Computed values

| compound | space group | case | method | remark | atomic volume [A^3/atom] | lab value |
|---|---|---|---|---|---|---|
| CdPb2SnS4 | C2/m | - | DFT-PBEsol | - | 23.7 | - |
| CSe2 | P4_2/mnm | - | rVV10 | - | 29.4 | - |
| ZrTa2Fe3 | P4/mmm | without spin polarization | DFT-r2SCAN | - | 14.7 | - |
| C18H12Br4 | P-1 | under 4 GPa | r²SCAN+D3(BJ) | - | 10.3 | - |
| YCoIr4 | Cmmm | under 2.5 GPa | DFT-PBEsol | - | 15.9 | - |
| Sr5Ag | P4/mmm | -2% biaxial strain in the (100) plane | DFT-PBEsol | - | 41.9 | - |
| NbW8 | I4/mmm | +1.5% biaxial strain parallel to (001) | MACE-MPA-0 (machine-learned potential) | - | 16.5 | - |
| Sc2Ru3Co | R-3m | -1% strain applied along the [0001] axis | DFT-PBEsol | - | 15.1 | - |
| CaIn2 | R-3m | - | DFT-PBEsol | - | 28.1 | - |
| MoGeO4 | P-42_1m | - | DFT-PBEsol | doubtful | 10.4 | - |
| TlGa3Al3Sb7 | R3m | - | DFT-PBEsol | - | 30.0 | - |
| Fe5GaAl2 | P4/mmm | - | DFT-PBEsol | - | 11.2 | - |
| AlNbO4 | P2_12_12 | -0.5% biaxial strain parallel to (100) | vdW-DF-cx | - | 10.2 | - |
| C6H9BF3NO | P21/c | - | SevenNet-l3i5+D3(BJ) (machine-learned potential) | - | 8.8 | volume 9.22 Å³/atom (98 K, diffraction) |
| Al2SnSe | I-42d | under 4 GPa | SCAN | - | 25.1 | - |
| In2GaP2As | Immm | under 10 GPa | PET-OMat-S (machine-learned potential) | - | 18.5 | - |
| AgCNSe | Pnnm | -1.2% biaxial strain parallel to (010) | SevenNet-l3i5 (machine-learned potential) | - | 23.8 | - |
| Cs2SiF6 | Fm-3m | +2% biaxial strain parallel to (111) | DFT-PBEsol | - | 19.7 | unstrained Cs2SiF6 (Fm-3m): volume 19.52 Å³/atom (diffraction) |
| KH | Fm-3m | - | PET-OMat-S (machine-learned potential) | - | 23.2 | volume 23.15 Å³/atom (diffraction) |
| SnCl2F | I4/mmm | - | AM05 | - | 30.3 | - |
| CuCoP2O7 | C2 | at 4 GPa | SevenNet-0 (machine-learned potential) | - | 10.7 | CuCoP2O7 (P1) at ambient pressure: volume 10.79 Å³/atom (293 K, diffraction) |
| HfAgF6 | P4/mmm | P4/mmm-ordered, unlike-pair fraction 33% | PET-OMAD-S (machine-learned potential) | - | 19.7 | - |
| C4H4N2O3 | P-1 | - | rVV10 | - | 8.9 | volume 9.08 Å³/atom (150 K, diffraction) |
| Hg5ZnSTe5 | P3m1 | - | DFT-r2SCAN | - | 32.7 | - |
| Zr3Ti2Si3 | Cmcm | - | DFT-PBEsol | - | 17.5 | - |
| AlAgF6 | R-3 | - | AM05 | - | 11.9 | - |
| WMoRuNi | Pmm2 | +0.8% strain applied along the [010] axis | AM05 | - | 13.7 | - |
| TaPt6Sn | P4/mmm | - | OFR2 | - | 15.9 | - |
| Sc6CuTeSe | P-62c | - | PET-OMat-S (machine-learned potential) | - | 21.1 | - |
| TaW7 | P4/mmm | - | DFT-PBEsol | - | 15.9 | - |
| Ta3Co5 | Cmmm | under 4 GPa | MACE-MPA-0 (machine-learned potential) | - | 13.0 | - |
| Ta4Rh | I4/m | +1.5% biaxial strain in the (001) plane | DFT-r2SCAN | - | 17.4 | - |